Computed values

Task: estimate the PET-OMAD-S (machine-learned potential) result for NbVFe₂Sb₂ [No. 115].
Answer: B_0 179 GPa

Task: estimate the PET-OMAD-S (machine-learned potential) result for ZrHf₂C₃ [No. 71].
Answer: B_0 224 GPa

Q: What does PET-OMAD-S (machine-learned potential) give for K4HgP2 [R-3m]?
A: The B_0 is 18 GPa.

Q: What does DFT-PBE give for AgCuAl₂ [No. 10]?
A: The B_0 is 99 GPa.

Q: What does SevenNet-l3i5 (machine-learned potential) give for TaMoC₂ [No. 187]?
A: The B_0 is 280 GPa.

Q: What does PET-OMAD-S (machine-learned potential) give for Li₃Ga₂ [No. 166]?
A: The B_0 is 39 GPa.

Q: What does PET-OMAD-S (machine-learned potential) give for In₃AlP₄ [No. 156]?
A: The B_0 is 69 GPa.

In the lab, AlRu (Pm-3m) shows a bulk modulus of 208 GPa.
Task: estimate the SevenNet-0 (machine-learned potential) result for CsCl-type AlRu.
Answer: B_0 177 GPa

In the lab, LuVO4 (I41/amd) shows a bulk modulus of 147 GPa (powder, high-pressure X-ray diffraction in methanol-ethanol).
Q: What does PET-OMAD-S (machine-learned potential) give for zircon-type LuVO4 [I41/amd]?
A: The B_0 is 111 GPa.

In experiments on NaCl (Fm-3m) at ambient pressure, the bulk modulus is 24 GPa (300 K).
Q: What does DFT (LDA) give for halite (common salt) (at 6 GPa)?
A: The B_0 is 59 GPa.

Q: What does MACE-MPA-0 (machine-learned potential) give for Ta₂NbN₃ [No. 155]?
A: The B_0 is 407 GPa.

Task: estimate the rigid-ion Morse (force field) result for Sn₃SiO₈ [No. 71].
Answer: B_0 226 GPa